First-principles data

Pd10ZnHg (space group C2/m) by DFT (PBEsol) (remark: without LO-TO splitting) -> highest zone-center phonon frequency 224 cm-1
MgMn3SeTe3 (space group C2) by DFT (PBEsol) (remark: doubtful) -> hole mass (harmonic mean over directions) 1.440 m_e
cubic HfHgCu4 (space group F-43m, #216) by hybrid DFT (HSE06) -> longitudinal speed of sound in a polycrystal 4.393 km/s, transverse speed of sound in a polycrystal 2.452 km/s, elastic Debye temperature 334.1 K
monoclinic ZnSnS2 (space group C2/m, #12) by PET-OMat-S (machine-learned potential) -> bulk modulus 45 GPa
MgTlF3 fluoroperovskite by DFT (r2SCAN) (remark: without LO-TO splitting) -> highest zone-center phonon frequency 389 cm-1
orthorhombic Sn7C (space group Pmm2, #25) by DFT (r2SCAN) -> density of states within about 0.2 eV of the Fermi level 0.147 states/eV per atom
hexagonal vanadium disilicide, under biaxial strain of +1% in the (11-20) plane by DFT (r2SCAN) -> lattice constant c 6.384 Å, density 4.668 g/cm³, mean distance to the nearest neighbour 2.491 Å, shortest distance from Si to its first shell of neighbours 2.482 Å, longest distance from Si to its first shell of neighbours 2.679 Å, strain normal to the (11-20) plane -0.326 %; vs observed: unstrained VSi2 (C40, P6222): density 4.71 g/cm³ (calculated from X-ray cell); unstrained VSi2 (P6222): a = 4.571, c = 6.372 Å
monoclinic In2AlPSb2 (space group Cm, #8), under 2 GPa by hybrid DFT (HSE06) -> computed smallest direct gap 1.122 eV
trigonal Au2SnSTe2 (space group P3m1, #156) by DFT (r2SCAN) (remark: without LO-TO splitting) -> highest zone-center phonon frequency 175 cm-1
Cs4Cu4TeSe3 (space group Cm) by hybrid DFT (HSE06) -> volume 39.4 Å³/atom
hexagonal Co3Si (space group P6_3/mmc, #194), under biaxial strain of +2% in the (10-10) plane by TM -> density of states within about 0.2 eV of the Fermi level 1.010 states/eV per atom, energy relative to the unstrained cell 13.26 meV/atom, mean in-plane stress, positive in tension 10.10 GPa
tetragonal perovskite strontium hafnium oxide by DFT (r2SCAN) -> lowest optical phonon at the zone centre (negative if imaginary) -74.90 cm⁻¹, mean electronic relative permittivity 4.084, long-wavelength refractive index (mean over directions) 2.021, birefringence (extraordinary less ordinary index) 0.027
hexagonal LaCuTe (space group P-6m2, #187), cell parameters taken from LaPdTe by hybrid DFT (HSE06) -> density of states within about 0.2 eV of the Fermi level 0.126 states/eV per atom
tetragonal MgLaRhSi2 (space group I-4m2, #119) by DFT (r2SCAN) -> resistivity from phonons at 300 K (in the basal plane) 25.25 μΩ cm, resistivity from phonons at 300 K (along c) 25.60 μΩ cm, electron-phonon coupling constant λ 0.257, electrons' mean free path at 300 K 8.995 nm
monoclinic stannic oxide (space group C2/m, #12) by hybrid DFT (HSE06) -> computed smallest direct gap 3.591 eV; vs observed: SnO2 (rutile, P42/mnm): band gap 3.5 eV
trigonal TiZrTaS6 (space group P3m1, #156) by DFT (PBEsol) -> density of states within about 0.2 eV of the Fermi level 0.347 states/eV per atom
tetragonal CaZnMo2O8 (space group I-4, #82) by SG4 (remark: doubtful: it includes the strain energy of another functional's geometry) -> energy of mixing from CaMoO4 and ZnMoO4 in the I41/a structure 28.47 meV/atom
monoclinic copper aluminum telluride (space group Pm, #6) by DFT-LDA -> hole mass (harmonic mean over directions) 0.306 m_e
tetragonal VRh2Ir (space group P4/mmm, #123) by PET-OMAD-S (machine-learned potential) (remark: without LO-TO splitting) -> highest zone-center phonon frequency 233 cm-1
trigonal AuCu4In (space group P3m1, #156) by PET-OMAD-S (machine-learned potential) -> bulk modulus 122 GPa
NaAlAsH (space group P63mc), -2% uniaxial strain along [11-20] by evGW@r2SCAN -> computed smallest direct gap 4.224 eV
monoclinic RbTl2InBr4 (space group P2/m, #10) by DFT (r2SCAN) (remark: without LO-TO splitting) -> highest zone-center phonon frequency 96 cm-1
rhombohedral tantalum(IV) sulfide (space group R-3m, #166), under biaxial strain of -2.4% in the (0001) plane by r2SCAN+rVV10 -> volume 19.1 Å³/atom; vs observed: unstrained TaS2 (Fmm2): volume 35.06 Å³/atom (diffraction)
cubic V4FeW3 (space group Im-3m, #229) by DFT (r2SCAN) -> lattice constant a 6.040 Å, density 12.22 g/cm³, mean distance to the nearest neighbour 2.615 Å, shortest distance from V to its first shell of neighbours 2.615 Å, longest distance from V to its first shell of neighbours 2.615 Å
orthorhombic Ga3AlPSb3 (space group Amm2, #38) by DFT (r2SCAN) (remark: without LO-TO splitting) -> highest zone-center phonon frequency 355 cm-1
cubic Sc3BPb (space group Pm-3m, #221) by r2SCAN+rVV10 -> computed band gap 0.00 eV
tetragonal Mn2InGe (space group I4mm, #107) by DFT (PBEsol) -> bulk modulus 146 GPa
tetragonal Ni2CuSn (space group I4/mmm, #139) by DFT (r2SCAN) (remark: without LO-TO splitting) -> highest zone-center phonon frequency 244 cm-1
cubic BeZn3Te4 (space group P-43m, #215), under biaxial strain of +3% in the (001) plane by DFT (r2SCAN) -> volume 27.8 Å³/atom
tetragonal K2HgSnSe4 (space group I-42m, #121), under biaxial strain of +1.5% in the (001) plane by hybrid DFT (HSE06) -> lattice constant a 8.314 Å, lattice constant c 7.040 Å, density 4.868 g/cm³, mean distance to the nearest neighbour 2.808 Å, shortest distance from Hg to its first shell of neighbours 2.727 Å, longest distance from Hg to its first shell of neighbours 2.727 Å; vs observed: unstrained K2HgSnSe4 (tetragonal): density 5.237 g/cm³ (203 K, X-ray density); unstrained K2HgSnSe4 (I-42m): a = 8.068, c = 6.95 Å (diffraction)
Ni5PtB6 (space group Cm) by PET-OMat-S (machine-learned potential) -> bulk modulus 188 GPa
cubic barium difluoride (space group Fm-3m, #225), under biaxial strain of -0.8% in the (110) plane by hybrid DFT (HSE06) -> computed smallest direct gap 8.918 eV; vs observed: unstrained BaF2 (Fm-3m): smallest direct gap 11.0 eV (far-UV reflectance)